Simulation summary

formula	symmetry	case	functional	volume [Å³/atom]	measured
ScAl₃N₄	No. 25	-	GGA-PBE	12	-
Cd₃Zn₅	No. 25	at 12 GPa	DFT-LDA	15	-
WNb	No. 221	-	PET-OMat-S (machine-learned potential)	17	-
wurtzite gallium nitride	-	-	CHGNet 0.3.0 (machine-learned potential)	12	volume 11.52 Å³/atom (diffraction)
mercuric sulfate	No. 216	-	SevenNet-0 (machine-learned potential)	27	HgSO4 (Pmn21): volume 12.65 Å³/atom (diffraction)
BaVO₂S	No. 123	-	GGA-PBEsol	15	-
InGaCdO4	R3m	-	GGA-PBE	13	-
magnesium bismuthide	No. 224	-	SevenNet-0 (machine-learned potential)	32	-
Ni₃AgAl₄	No. 65	-	GGA-PBE	13	-
4H-SnSe2	P63mc	-	PBE+D3(BJ)	26	SnSe2 (P-3m1): volume 25.74 Å³/atom (diffraction)
carbon dioxide	No. 15	-	optB88-vdW	8	CO2 (Pa-3): volume 14.82 Å³/atom (150 K, diffraction)
B₂NP	No. 160	-	GGA-PBE	9	-
sodium scandium tetrafluoride	No. 174	(11-20) in-plane biaxial strain of +2%	r²SCAN	11	unstrained NaScF4 (P31): volume 12.50 Å³/atom (293 K, diffraction)
Zr3Co2Al	Fd-3m	-	GGA-PBE	17	-
Sn₂Si₂CGe₃	No. 38	+0.5% strain applied along the [010] axis	DFT-LDA	21	-
B2 AlNi	Pm-3m	-	PET-OMAD-S (machine-learned potential)	12	volume 11.96 Å³/atom (diffraction)
FePd₂Pt	No. 47	-	PET-OMat-S (machine-learned potential)	14	-
Al3PAs2	I-4m2	+3.6% uniaxial strain along [001]	GGA-PBE	23	-
MgZnAsF	P3m1	at 6 GPa	GGA-PBEsol	18	-
LiHTaNbO₆	No. 146	-	GGA-PBE	11	-
Ag₂CuIn	No. 123	at 16 GPa	AM05	15	-
chromium monosilicide	No. 216	-	MACE-MPA-0 (machine-learned potential)	20	CrSi (P213): volume 12.33 Å³/atom (diffraction)
silica	No. 5	at 2.5 GPa	Vashishta (force field)	16	SiO2 (P3221) at ambient pressure: volume 12.56 Å³/atom (diffraction)
Sc₅Al₃N₈	No. 187	-	r²SCAN	12	-
Sn₂Ge₅Si	No. 5	-	GFN1-xTB (tight binding)	26	-
InGaN2	R-3m	-	r2SCAN+D3(BJ)	11	-
MgGe2HfO5	P3m1	-	rVV10	15	-
LiInPb₂O₆	No. 25	-	MACE-MPA-0 (machine-learned potential)	16	-
Mg₂BiTaN₄	No. 119	-	GGA-PBEsol	12	-
RbAu	Pm-3m	-	revPBE	36	volume 34.41 Å³/atom (293 K, diffraction)
AuPd₃Sn₄	No. 12	-	GGA-PBE	22	-
HfPdSe₄	No. 10	(100) in-plane biaxial strain of +3%	rev-vdW-DF2	23	-